AuInCr₄S₈ [F4̄3m, cubic], V_S (q = 0) center (next to 3 Cr and 1 In), 28-atom supercell | HISS | calculated largest Eg near the Fermi energy: 1.466 eV | calculated energy separation between the highest filled and lowest empty states: 1.466 eV | total spin moment ms of the cell: 24 μB | largest local spin magnetic moment μ_spin: 3.104 μB
trigermanium tetranitride [P31c, trigonal], vanadium substituting for Ge (site 2 of 2), on 1 of 12 sublattice sites | HSE06 hybrid DFT (remark: doubtful) | calculated largest Eg near the Fermi energy: 2.296 eV
WMo₄S₈Se₂ [Cm, monoclinic] | DFT-LDA | calculated largest Eg near the Fermi energy: 0.501 eV | calculated energy separation between the highest filled and lowest empty states: 0.501 eV
BaBi2O6 [Fddd] | HSE06 hybrid DFT | calculated largest Eg near the Fermi energy: 2.492 eV | calculated energy separation between the highest filled and lowest empty states: 2.492 eV; vs experiment: BaBi2O6 (P-31m): band gap 2.6 eV (powder, 295 K, diffuse reflectance)
Rb₂KNbO₄ [I4̄2m, tetragonal], Ca_K center, on 1 of 4 sublattice sites | OFR2 (remark: doubtful: the moment doesn't fit the electron count, so bands are partly filled on this k-mesh) | calculated largest Eg near the Fermi energy: 2.810 eV | calculated energy separation between the highest filled and lowest empty states: 0.000 eV
Cd3HgS2Te2 [Amm2], Bi substituting for Hg, 1 in 4 | HSE06 hybrid DFT | calculated largest Eg near the Fermi energy: 1.228 eV | calculated energy separation between the highest filled and lowest empty states: 0.000 eV
Ga₅P₂AsSb₂ [C2, monoclinic], Ge_P center (site 1 of 2), on 1 of 6 sublattice sites | r2SCAN+D3(BJ)-ATM+SOC | calculated largest Eg near the Fermi energy: 0.442 eV | calculated energy separation between the highest filled and lowest empty states: 0.000 eV
thortveitite-type indium pyrosilicate, Ge_O center (site 3 of 3), on 1 of 28 sublattice sites | r2SCAN+D3(BJ)-ATM (remark: doubtful: the cell isn't fully relaxed) | calculated largest Eg near the Fermi energy: 1.537 eV | calculated energy separation between the highest filled and lowest empty states: 1.537 eV
chalcopyrite copper aluminum selenide | PBEsol0 | calculated largest Eg near the Fermi energy: 2.854 eV | calculated energy separation between the highest filled and lowest empty states: 2.854 eV; vs experiment: band gap 2.67 eV (chalcopyrite, 298 K)
scheelite-type yttrium vanadate, Te_V center, on 1 of 4 sublattice sites | revTPSS | calculated largest Eg near the Fermi energy: 1.452 eV | calculated energy separation between the highest filled and lowest empty states: 0.372 eV; vs experiment: undoped YVO4 (I41/amd): optical gap 3.7 eV (powder, 295 K, inflection point of the photoluminescence excitation edge)
CaGa₂As₂O₇ [R32, rhombohedral], V_O (q = 0) center (2-fold site), 36-atom supercell | DD-r2SCANH | calculated largest Eg near the Fermi energy: 6.503 eV | calculated energy separation between the highest filled and lowest empty states: 6.503 eV
germanium disulphide [P4₂/nmc, tetragonal], Se_Ge center, on 1 of 8 sublattice sites | DSH | calculated largest Eg near the Fermi energy: 2.437 eV | calculated energy separation between the highest filled and lowest empty states: 2.437 eV; vs experiment: undoped GeS2 (amorphous, glass): optical gap 3.2 eV (approximate)
LuWO₄Cl [P1̄, triclinic], Luᵢ (q = 0) center, 28-atom supercell | r2SCAN meta-GGA (remark: doubtful: the moment doesn't fit the electron count, so bands are partly filled on this k-mesh) | calculated largest Eg near the Fermi energy: 2.828 eV | calculated energy separation between the highest filled and lowest empty states: 0.000 eV
LiCl [F-43m], Cd substituting for Li, 1 in 27 | HSE06 hybrid DFT | calculated largest Eg near the Fermi energy: 4.199 eV | calculated energy separation between the highest filled and lowest empty states: 1.217 eV | total spin moment ms of the cell: 1 μB | largest local spin magnetic moment μ_spin: 0.340 μB; vs experiment: undoped LiCl (NaCl structure, Fm-3m): band gap 9.3 eV
ZnGaAlSe₃Te [P1, triclinic], As_Te center, on 1 of 5 sublattice sites | HSE06 hybrid DFT | calculated largest Eg near the Fermi energy: 1.298 eV | calculated energy separation between the highest filled and lowest empty states: 1.298 eV | total spin moment ms of the cell: 1 μB | largest local spin magnetic moment μ_spin: 0.430 μB
sodium hexafluorostannate(IV) [P3̄1m, trigonal], Sn_Na (q = 0) center, 27-atom supercell | DFT-LDA | calculated largest Eg near the Fermi energy: 3.129 eV | calculated energy separation between the highest filled and lowest empty states: 0.000 eV
LaTaN2O [Pbcm], neutral O interstitial, 40-atom cell | HSE06 hybrid DFT | calculated largest Eg near the Fermi energy: 2.399 eV | calculated energy separation between the highest filled and lowest empty states: 2.399 eV; vs experiment: undoped LaTaN2O (perovskite): optical gap 2.0 eV (powder, from absorption onset wavelength, diffuse reflectance)
ordered Rb₀.₄Na₀.₆Br [C2/m, monoclinic], V_Rb (q = 0) center, 30-atom supercell | HSE06 hybrid DFT | calculated largest Eg near the Fermi energy: 5.038 eV | calculated energy separation between the highest filled and lowest empty states: 0.000 eV | total spin moment ms of the cell: 1 μB | largest local spin magnetic moment μ_spin: 0.137 μB
InSiTe₃, Ga_Si center in a sheet, on 1 of 6 sublattice sites | HISS | calculated largest Eg near the Fermi energy: 1.412 eV | total spin moment ms of the cell: 1 μB | largest local spin magnetic moment μ_spin: 0.124 μB
AgGaSTe [Cc, monoclinic] | HSE06 hybrid DFT | calculated largest Eg near the Fermi energy: 1.572 eV | calculated energy separation between the highest filled and lowest empty states: 1.572 eV
ilmenite-type zinc metatitanate [R3̄, rhombohedral] | TPSSh | calculated largest Eg near the Fermi energy: 4.130 eV | calculated energy separation between the highest filled and lowest empty states: 4.130 eV; vs experiment: band gap 3.06 eV
BaH₂O₇Br₂ [C2/c, monoclinic], Oᵢ (q = 0) center, 24-atom supercell | PBE0 | calculated largest Eg near the Fermi energy: 6.420 eV | calculated energy separation between the highest filled and lowest empty states: 6.420 eV
Cd4Zn2STe5 [Cm], Se substituting for Te (site 1 of 5), 1 in 15 | HSE06 hybrid DFT | calculated largest Eg near the Fermi energy: 1.519 eV | calculated energy separation between the highest filled and lowest empty states: 1.519 eV
double perovskite cesium sodium lanthanum chloride, Clᵢ (q = 0) center, 30-atom supercell | DFT (PBEsol) (remark: doubtful: the cell's symmetry or starting geometry may have kept it from a lower structure) | calculated largest Eg near the Fermi energy: 3.488 eV | calculated energy separation between the highest filled and lowest empty states: 0.000 eV